Q: What does DFT-PBEsol give for HfGeO<sub>4</sub> (Cmmm)?
A: The volume per atom is 10.9 A^3/atom.
Measurements on HfGeO4 (I41/a) find a volume of 10.34 Å³/atom (diffraction).

Q: What does DFT-PBEsol give for Ti<sub>3</sub>Nb (I4/mmm)?
A: The volume per atom is 16.8 A^3/atom.

Q: What does PBE+D3(BJ) give for BiInSb<sub>2</sub>Te<sub>6</sub> (Cm)?
A: The volume per atom is 31.6 A^3/atom.

Q: What does DFT (r2SCAN) give for In<sub>3</sub>AsP<sub>2</sub> (Cc)?
A: The volume per atom is 26.6 A^3/atom.

Q: What does DFT-PBE give for Sr6SnPbO2 (Fm-3m)?
A: The volume per atom is 28.0 A^3/atom.

Task: estimate the PBE+D3(BJ) result for β-GaSe (P6<sub>3</sub>/mmc).
Answer: volume per atom 24.5 A^3/atom
Experimentally, GaSe (P63/mmc) has a volume of 24.13 Å³/atom (diffraction).

Task: estimate the DFT-PBEsol result for Ga2PSb (P-4m2).
Answer: volume per atom 24.1 A^3/atom

Task: estimate the PBE+D3(BJ) result for cubic InP (F-43m).
Answer: volume per atom 25.4 A^3/atom
In the lab, it shows a volume of 25.03 Å³/atom (diffraction).

Task: estimate the PET-OMat-S (machine-learned potential) result for InGaBAl<sub>3</sub>N<sub>6</sub> (Cm).
Answer: volume per atom 10.8 A^3/atom

Task: estimate the MACE-MPA-0 (machine-learned potential) result for delafossite AgRhO<sub>2</sub>.
Answer: volume per atom 13.2 A^3/atom

Task: estimate the SevenNet-l3i5 (machine-learned potential) result for Li<sub>2</sub>CaSi (P4/mmm).
Answer: volume per atom 19.7 A^3/atom

Q: What does r2SCAN+D4 give for Ga<sub>2</sub>TeSe (P-6m2)?
A: The volume per atom is 27.7 A^3/atom.

Task: estimate the MACE-MPA-0 (machine-learned potential) result for orthorhombic SrCuO<sub>2</sub>.
Answer: volume per atom 14.7 A^3/atom

Q: What does SCAN give for GeSn2N4 (P21/m)?
A: The volume per atom is 15.3 A^3/atom.

Q: What does DFT-PBE give for GaAl2Sb3 (P3m1)?
A: The volume per atom is 30.2 A^3/atom.

Q: What does DFT (r2SCAN) give for Ba<sub>2</sub>ZrTiO<sub>6</sub> (Fm-3m)?
A: The volume per atom is 13.7 A^3/atom.

Task: estimate the DFT-PBE result for Ag<sub>3</sub>Zn (Pm-3m).
Answer: volume per atom 17.1 A^3/atom

Q: What does PET-MAD-S 1.6 (machine-learned potential) give for HfPtGe<sub>2</sub> (Pmn2<sub>1</sub>)?
A: The volume per atom is 18.0 A^3/atom.

Task: estimate the DFT-PBE result for SrBaIrO<sub>4</sub> (I4mm).
Answer: volume per atom 15.0 A^3/atom

Q: What does rev-vdW-DF2 give for BiSbS<sub>3</sub> (R3m)?
A: The volume per atom is 25.2 A^3/atom.

Q: What does DFT-PBEsol give for Au<sub>3</sub>Cu (Pm-3m)?
A: The volume per atom is 15.6 A^3/atom.
Measurements on it find a volume of 15.58 Å³/atom (diffraction).

Task: estimate the SevenNet-0+D3(BJ) (machine-learned potential) result for MgCdSn2O6 (R3).
Answer: volume per atom 12.3 A^3/atom

Task: estimate the MACE-MPA-0 (machine-learned potential) result for half-Heusler ScPdSb.
Answer: volume per atom 21.5 A^3/atom

Q: What does PBE+D3(BJ) give for In<sub>3</sub>GaSe<sub>2</sub>TeS (P31m)?
A: The volume per atom is 29.2 A^3/atom.

Q: What does DFT-PBE give for AgTeSe<sub>2</sub> (I4/mmm)?
A: The volume per atom is 24.0 A^3/atom.

Q: What does DFT (LDA) give for AlB<sub>2</sub>P<sub>3</sub> (Cmc2<sub>1</sub>)?
A: The volume per atom is 13.8 A^3/atom.

Q: What does DFT (r2SCAN) give for A15 Ta<sub>3</sub>Sb?
A: The volume per atom is 18.4 A^3/atom.
Measurements on it find a volume of 18.24 Å³/atom (diffraction).

Task: estimate the PET-OMat-S (machine-learned potential) result for TiPdSi2 (Pmc21).
Answer: volume per atom 15.0 A^3/atom

Q: What does DFT-PBEsol give for La<sub>2</sub>YNbO<sub>7</sub> (Ama2)?
A: The volume per atom is 14.0 A^3/atom.

Task: estimate the vdW-DF-cx result for NaH (Fm-3m).
Answer: volume per atom 14.5 A^3/atom
As measured, it has a volume of 14.53 Å³/atom (diffraction).

Q: What does GFN1-xTB (tight binding) give for SnGeSi14 (Cm)?
A: The volume per atom is 22.6 A^3/atom.

Q: What does MACE-MPA-0+D3(BJ) (machine-learned potential) give for SnSiO4 (P-421m)?
A: The volume per atom is 10.0 A^3/atom.